DFT results

Crystal & Space group & Case & expt. & Functional & Remark & Result \\
\hline
beta-Si3N4 & P63/m & B on Si's site next to interstitial H, net spin 0 μB at charge 0 and 1 μB at charge -1, in a metastable form at charge -1 & - & DD-r2SCAN & it has rearranged away from the named sites; one charge is never the lowest (negative U); one vibration describes it poorly; such barriers missed their lab check, and real ones can be far lower & classical capture barrier from the configuration-coordinate curves (electron capture at charge 0) 0.00 eV; Marcus capture barrier (electron capture at charge 0) 0.01 eV \\
the aqueous equilibrium [Co(NH3)(H2O)5]²⁺ ⇌ [Co(NH3)(OH)(H2O)4]⁺ + H⁺ & - & - & - & ωB97M-V/SMD//B3LYP-D4 with no outer waters and a literature proton hydration energy & this method missed its lab check; the method's mean absolute error on like measurements is 4.1 log units; a structure keeps a stray imaginary mode & pKa at 25 °C 8.5; standard Gibbs energy of reaction at 25 °C 48.6 kJ/mol \\
BO on W(110) & - & - & - & rev-vdW-DF2 & this method missed its lab check & formation energy (against BH3(g), H2O(g) and H2(g)) -2.64 eV \\
vacuum-separated HfO$_2$ (111) slab containing 5 cation layers and constructed from the monoclinic structure (space group P21/c) & - & bare 2×1 slab & - & r2SCAN+rVV10 & not checked against measurements; the k-mesh can miss a band edge & electron affinity (from the bulk band edge, mean of both faces) 2.81 eV \\
ZrNi$_2$Al$_5$ & #139 & - & - & RPBE & not checked against measurements & ballistic conductance per area (across the (001) plane) 0.293 ×10¹⁵ S/m²; ballistic conductance per area (across the (100) plane) 0.492 ×10¹⁵ S/m²; ballistic conductance per area (across the (110) plane) 0.500 ×10¹⁵ S/m²; ballistic conductance per area (across the (101) plane) 0.480 ×10¹⁵ S/m²; ballistic conductance per area (across the (111) plane) 0.493 ×10¹⁵ S/m²; ballistic conductance per area (mean over all planes) 0.431 ×10¹⁵ S/m² \\
interstitial H in amorphous In-Ga-Zn oxide (In:Ga:Zn = 1:4:1) & - & mean over sites & - & r2SCAN + transition-state theory & a learned potential made the glass; not checked against measurements & log10 of the lowest-barrier hop's rate per second (charge +1, the proton moves to another O, at 100 °C) 5.1; log10 of the lowest-barrier hop's rate per second (charge +1, the proton moves to another O, at 250 °C) 7.4; log10 of the lowest-barrier hop's rate per second (charge +1, the proton moves to another O, at 400 °C) 8.6 \\
Li$_2$PdAl & #216 & - & a = 6.033 Å (diffraction) & DFT (PBEsol) & - & lattice constant a 6.0355 Å \\
O diffusion along the Σ9 (114)[1-10] symmetric tilt grain boundary in bcc Mo & - & - & - & RPBE & the same calculation in r2SCAN missed its lab check; the saddle lies below the minimum in this method, so it's no true barrier & activation energy in the easiest direction minus the bulk's 0.90 eV; activation energy in the easiest direction minus the bulk's, plus the segregation energy -1.40 eV \\
t-Hf$_{0.5}$Zr$_{0.5}$O$_2$ (P42/nmc) & - & 0% biaxial strain relative to the polar phase's (111) plane, lowest-energy orientation for this phase, one Hf$_{16}$Zr$_{16}$O$_{64}$ SQS cell & - & r2SCAN+rVV10 & - & mean Bader charge of Hf 2.74 e; mean Bader charge of Zr 2.70 e; mean Bader charge of O -1.36 e \\
loss of neutral NiPr$_2$ from SiCl$_2$(NiPr$_2$)⁻ to form SiCl$_2$⁻ in the gas phase & - & - & - & ωB97M-V//ωB97X-D3(BJ) & not checked against measurements & dissociation energy at 0 K 3.39 eV \\
gas-phase dissociation Zr(MeCp) → Zr + MeCp & - & - & - & ωB97M-V//ωB97X-D3(BJ) & not checked against measurements; a ground state's spin is unsure; an atom's spin-orbit lowering may be too small & bond dissociation energy at 0 K 3.88 eV \\
a-In–Ga–Zn–O with cation ratio In:Ga:Zn = 1:2:1 & - & O atom (bonded to 1 In, 1 Ga and 2 Zn at 1.93 to 2.11 Å), defect-free, melt-quenched sample 2 & - & r2SCAN with semicore states & such values missed their lab check; a learned potential made the glass & quadrupole coupling C_Q of ¹⁷O -2.18 MHz \\
amorphous Al$_2$O$_3$ with 7.2 OH per 100 Å² of surface & - & reaction [C2H5O]* + Mo(cht)(CO)3 → [C2H5O]Mo(cht)(CO)2* + CO (Mo(cht)(CO)3 = tricarbonyl(cycloheptatriene)molybdenum) at a full inhibitor layer of ethanol (bound by EtOH + OH* → C2H5O* + H2O; 5.4 per nm²), less one molecule per cell,, in-plane cell area 1.11 nm², pressure of the gas 10 Pa & - & transition-state theory on HSE06-D3(BJ)//r2SCAN+rVV10 & not checked against measurements; a spectator ligand has slipped on or left its metal; from a constrained structure, not a true saddle; one patch of a glass that a learned potential made; the slab has a lower form; with estimated vibrations & log10 of the net rate per site in s⁻¹, ignoring competing reactions (150 °C) -7.7; log10 of the net rate per site in s⁻¹, ignoring competing reactions (250 °C) -6.7; log10 of the net rate per site in s⁻¹, ignoring competing reactions (350 °C) -5.9 \\
a-In–Ga–Zn–O with cation ratio In:Ga:Zn = 1:3:2 & - & O atom (bonded to 1 In and 2 Ga; 3.06 Å from the defect) at an O vacancy (charge +2; the missing O was bonded to 2 In and 1 Zn; nearest metals In at 2.2 Å, In at 2.5 Å, Zn at 2.7 Å, Ga at 3.4 Å and Ga at 3.5 Å) & - & r2SCAN meta-GGA & such values missed their lab check; a learned potential made the glass; includes a lasting rearrangement of the glass & quadrupole coupling C_Q of ¹⁷O 4.22 MHz; field-gradient asymmetry η 0.72 \\
gaseous InCp⁺ & - & doublet, cation of: (cyclopentadienyl)indium & - & ωB97X-D3(BJ) & - & shortest In-C distance (center to ligand) 2.946 Å; longest In-C distance (center to ligand) 2.971 Å \\
α-quartz SiO2 & P3221 & interstitial Fe, charge +2, spin 2, about C1 symmetry, nucleus: O with 2 Si at 1.64 to 1.68 Å and 1 Fe at 2.31 Å, 2.31 Å from the atom with the most spin & - & DD-PBE0 on HSE06 geometries & - & isotropic ¹⁷O hyperfine coupling a -7.89 MHz; axial ¹⁷O hyperfine coupling b (A∥ = a + 2b) -1.52 MHz; net spin on the atom (in its Voronoi cell) 0.023 electrons \\